Simulation summary

PBE0-1/3 gives LiHfNO (Pmmn) a calculated band gap of 4.6 eV.

HSE06+D3 gives C3H5N9 (P-1, no. 2) (biaxial ε∥ = -3%, (001) plane) a volume of 10 Å³/atom. When unstrained C3H5N9 (P-1) is measured, the volume is 9.92 Å³/atom (150 K, diffraction).

rVV10 predicts that 2H-TaS2 (P63/mmc) (+1.2% uniaxial strain along [1-100]) has a volume of 20 Å³/atom. Experimentally, unstrained TaS2 (P63/mmc) has a volume of 19.18 Å³/atom (diffraction).

SCAN gives Cl2HNa (Pnnm, no. 58) (+4.5% uniaxial deformation along [010], cell otherwise fixed) a calculated band gap of 6.1 eV.

DFT (PBEsol) predicts that C2PtTb (Amm2, no. 38) (-1% uniaxial strain parallel to [100]) has a longest distance from C to its first shell of neighbours of 1.374 Å and a mean transverse strain of 0.105 %.

r2SCAN meta-GGA predicts that Sr3Al2O6 (I4/mmm) has a lattice constant a of 3.751 Å, a lattice constant c of 20.22 Å, a density of 4.821 g/cm³, a mean distance to the nearest neighbour of 2.038 Å, a shortest distance from Al to its first shell of neighbours of 1.796 Å and a longest distance from Al to its first shell of neighbours of 1.911 Å.

DFT-LDA gives Mo2S4Te2V (P3m1, no. 156) (in the WMo2S4Te2 lattice) a density of states within about 0.2 eV of the Fermi level of 0.389 states/eV per atom, a spin polarisation near the Fermi level of -27.93 % and a largest spin moment on one atom of 0.498 μB.

DFT (PBEsol) gives α-O7Si2Y2 (+1% uniaxial strain parallel to [001]) a volume of 12 Å³/atom. Measurements on unstrained O7Si2Y2 (P-1) find a volume of 11.89 Å³/atom (diffraction).

HSE06 hybrid DFT predicts that LiMgP (P4/nmm, no. 129) has a bulk modulus of 62 GPa.

HSE06 hybrid DFT gives YLuN2 (P-3m1) (-1.2% biaxial strain in the (0001) plane) a calculated smallest direct gap of 1.508 eV, an energy relative to the unstrained cell of 5.306 meV/atom and a mean in-plane stress, positive in tension of -5.177 GPa.

DFT-LDA gives AgO6OsTa (P312, no. 149) (biaxial ε∥ = -2%, (0001) plane) a calculated band gap of 0.0 eV.

PET-OMat-S (machine-learned potential) predicts that AgAs3Ca2Ni4 (P-4m2, no. 115) has an elastic constant C44 of 34.70 GPa, a Poisson's ratio (Hill average) of 0.347, a longitudinal speed of sound in a polycrystal of 4.715 km/s, a transverse speed of sound in a polycrystal of 2.283 km/s and an elastic Debye temperature of 298.2 K.

r2SCAN meta-GGA predicts that BaZnO2 (P3121) (+2% uniaxial strain along [0001], other dimensions held) has a mean electron mass of 0.39 m_e.

DFT (PBEsol) predicts that AuCuO4Sr2 (C2/m, no. 12) (remark: without LO-TO splitting) has a top optical phonon of 621 cm-1.

DFT (PBEsol) predicts that Co3Fe5NiPd (Cm, no. 8) (+0.75% uniaxial strain parallel to [010]) has a calculated band gap of 0.0 eV.

TPSSh predicts that Al7P4Sb3 (R3, no. 146) (biaxial ε∥ = -3%, (11-20) plane) has a calculated smallest direct gap of 1.860 eV.

r2SCAN+D3(BJ) predicts that COTe (R3m, no. 160) (+1% uniaxial strain parallel to [11-20]) has a calculated smallest direct gap of 3.347 eV.

DFT (PBEsol) predicts that Hf2TiSiC4 (P3m1) (P3m1 order with 30% unlike pairs) has a calculated band gap of 0.5 eV.

vdW-DF-cx predicts that TaMoAuAl5 (Pmm2) (+1% biaxial strain in the (100) plane, other dimensions held) has a density of states within about 0.2 eV of the Fermi level of 0.306 states/eV per atom.

r2SCAN+D3(BJ) predicts that AgBrCaTe (R-3m, no. 166) (in the CaAgTeI lattice) has a mean electron mass of 0.32 m_e.

SCAN+rVV10 predicts that Se (R-3m, no. 166) (at p = 1.5 GPa) has a refractive index at 193 nm of 1.596 and an extinction coefficient at 193 nm of 1.144. In experiments on Se (amorphous, glassy) at ambient pressure, the refractive index is 2.94 (at 400 nm).

rVV10 predicts that C12H10P2Te2 (P1, no. 1) (at p = 2 GPa) has a hole mass (harmonic mean over directions) of 1.005 m_e.

DFT (PBEsol) gives Co7RuTa4 (P2/m, no. 10) (biaxial ε∥ = -1.2%, (001) plane) a net moment of 0.1 μB/atom.

PET-OMat-S (machine-learned potential) predicts that AuCu3InPd (P3m1, no. 156) has a volume of 15 Å³/atom.